Calculated properties

1. WZ InAs: PBE+D3(BJ) computed band-gap energy 0.00 eV [experiment: InAs (wurtzite, P63mc): band gap = 0.48 eV (nanostructure, 10 K, polarized photocurrent spectroscopy)]
2. CoTe2, sheet, two layers, parallel, Te over a deeper Te: LDA computed band-gap energy 0.00 eV
3. MoSTe, isolated sheet: optB88-vdW computed band-gap energy 0.88 eV
4. BaSrHfSnO<sub>6</sub> [No. 166], superlattice with a 2 + 2 repeat: PBE0@PBE computed band-gap energy 5.50 eV
5. cubic SrZrO3 [Pm-3m]: GLLB-SC computed band-gap energy 6.47 eV
6. GeBi<sub>2</sub>SeTe<sub>3</sub>, isolated sheet, bilayer, 0° twist, Se atop Bi: r2SCAN+rVV10 computed band-gap energy 0.00 eV
7. PdCl<sub>2</sub> [No. 15]: HSE06@PBE computed band-gap energy 2.25 eV
8. GaSe, isolated sheet: LDA+SOC computed band-gap energy 1.84 eV